Computed values

AlNbO4 [No. 65], +3% uniaxial deformation along [001], cell otherwise fixed
functional: HSE06@PBE
computed smallest direct gap: 3.590 eV

Al2PSb [No. 160]
functional: DFT (r2SCAN)
computed smallest direct gap: 0.768 eV

YAlO3 [No. 148], under 4.5 GPa pressure
functional: DFT (PBEsol)
volume: 11 Å³ per atom
measured: YAlO3 (P63/mmc) at ambient pressure: volume = 12.34 Å³/atom (diffraction)

TaNiSi2 [No. 123]
functional: DFT (r2SCAN)
computed band gap Eg: 0.0 eV

TaTiGe2Si2 [F222], on the lattice of ZrTiGe2Si2
functional: DFT (PBE)
D(E) averaged from about 0.2 eV below to about 0.2 eV above EF: 0.344 states/eV per atom

hexagonal K2CO3, +3% [0001] uniaxial strain
functional: SevenNet-0+D3(BJ) (machine-learned potential)
strain energy per atom: 0.822 meV atom⁻¹
uniaxial stress σ (positive in tension): 0.537 GPa

CuInTe2 [No. 12]
functional: LDA (VWN)
D(E) averaged from about 0.2 eV below to about 0.2 eV above EF: 0.666 states/eV per atom
avg. Fermi velocity vF: 5.873 10⁵ m/s

CrTiNbN3 [P-3m1], P-3m1 order with 33% unlike pairs
functional: MS2
D(E) averaged from about 0.4 eV below to about 0.4 eV above EF: 0.338 states/eV per atom
electron spin polarization in an energy window around EF: -16.59 %
maximum atom-resolved spin moment: 2.491 μB

ScYAl2O6 [No. 164]
functional: DFT (PBE)
incompressibility: 182 GPa

Zr2Ni2ZnGe [No. 38], +1% [010] uniaxial strain
functional: MACE-MPA-0 (machine-learned potential)
strain energy per atom: 0.773 meV atom⁻¹
uniaxial stress σ (positive in tension): 1.618 GPa

full-Heusler Co2FeSn
functional: PET-OMat-S (machine-learned potential)
E_form: 0.0 eV/atom

vacancy-ordered double perovskite K2TiCl6
functional: hybrid DFT (HSE06)
computed band gap Eg: 3.5 eV

WSSe [P-3m1]
functional: DFT (LDA)
incompressibility: 63 GPa

Zn3In2Si3N8 [No. 6], -1.5% [100] uniaxial strain
functional: HSE06@PBE
computed band gap Eg: 2.0 eV

InGaSb2 [No. 156]
functional: PET-MAD-S 1.6 (machine-learned potential)
incompressibility: 44 GPa

CsAg2Cl3 [No. 63]
functional: rev-vdW-DF2
E_form: -1.1 eV/atom